InSb₃Se₃TeS₂, two-dimensional (2D) nanosheet; HSEsol (remark: doubtful); electron affinity: 4.57 eV
(110)-oriented HfGeTe₄ surface (Cmc2₁), 11.5 Å film; HSE06@PBE; theoretical E_g^dir: 1.132 eV
Bi2O2Se (I4/mmm), (101) surface, 7.3 Å film; PBE; theoretical E_g^dir: 1.825 eV
(110)-oriented TiTaNb₂C₄ surface (P4mm), 6.6 Å film; PBEsol; E_vac − E_F: 3.55 eV
CuTe, point defect v(Cu)⁰ in a sheet, 32-atom cell; PBEsol; height difference Δz between the highest and lowest atoms: 3.844 Å; mean radial displacement of the defect's first coordination shell (positive outward): -0.082 Å; displacement d_max of the most displaced host atom: 0.137 Å
MnCu2 (P-3m1), (0001) surface, 6.2 Å film; r2SCAN (remark: doubtful); average DOS within approximately ±0.2 eV of the Fermi level: 1.389 states/eV per atom
SnGe₂SeTe₂ (P3m1), point defect Teᵢ⁰, 24-atom cell, from the pure elements; PET-OMat-S (machine-learned potential); defect formation enthalpy ΔH_f: 2.15 eV
BiSbTe3 (P21/m), sheet, 1 layer; HSE06@PBE; IP: 5.30 eV
Si, point defect Ge(Si), 1 in 54; AM05 (remark: doubtful: it includes the strain energy of another functional's geometry); substitution energy E_sub: 0.06 eV
VTaC2 (P4/mmm), (110) surface, 8.6 Å film; LDA (remark: doubtful: it includes the strain energy of another functional's geometry); E_surf: 1.78 J m-2
cubic Y₂O₃ (Ia3̄); PBE; enthalpy of formation: -3.59 eV per atom [expt.: formation enthalpy = -455.4 kcal/mol (cubic, 298 K)]
Bi2S3 (R-3m), sheet, 3 layers; HSE06@PBE; IP: 6.48 eV
CaV2O6 (C2/m); PBE; a-axis length: 10.82 Å; unit cell dimension b: 3.657 Å; lattice constant c: 7.258 Å; crystallographic density D_x: 2.800 g cm⁻³; average nearest-neighbor distance: 1.791 Å; interaxial angle β in the conventional cell: 100.7 ° [expt.: a = 10.063, b = 3.674, c = 7.04 Å (powder, synchrotron X-ray diffraction, on the paper's own axes)]
Ge₅SiN₈ (R3̄m), point defect C(N) (next to 4 Ge), 1 in 16; PBE; substitution energy E_sub: 2.94 eV
(001)-oriented orthorhombic BaCeO₃ surface (Pnma), 12.4 Å film; PBEsol; electron affinity: 3.03 eV
Sr₂RuPbO₆ (C2/m); PBE; enthalpy of formation: -1.71 eV per atom
tetradymite Bi₂Te₂S, two-dimensional (2D) nanosheet, 2 layers; PBE+D3(BJ); energy of cleavage: 0.43 J m-2
InAl₃O₆ (R3), point defect v(Al)⁰ (site 3 of 3), 40-atom cell, from the pure elements; PBEsol; defect formation enthalpy ΔH_f: 12.24 eV
L12 ScPt₃ (Pm3̄m); PBE; a-axis length: 4.004 Å [expt.: a = 3.958 Å (ordered Cu3Au type)]
MgSn₂ZnO₄ (P4/mmm); PBEsol (remark: doubtful: the cell and its end members may not have kept one structure); formation energy referenced to the Pm3̄m phases of Mg₃ZnO₄ and Sn₃ZnO₄: 157.3 meV per atom
Zr₃SiO₈ (Cmmm), point defect v(Zr)⁰ (site 1 of 2), 24-atom cell; PBEsol; total magnetic moment per cell: 3.926 Bohr magnetons; highest spin moment of any atom: 0.497 Bohr magnetons
SnGeSe2, sheet; PBE (remark: doubtful); IP: 4.74 eV
Pt₂Se₂TeS (Pm); LDA; average DOS within approximately ±0.4 eV of the Fermi level: 0.290 states/eV per atom
AlInGa₄Se₆, two-dimensional (2D) nanosheet; PBE; average nearest-neighbor distance: 2.492 Å; height difference Δz between the highest and lowest atoms: 4.935 Å; a-axis length: 6.678 Å; average distance between Ga and its 4 nearest neighbours: 2.519 Å; average distance between In and its 4 nearest neighbours: 2.657 Å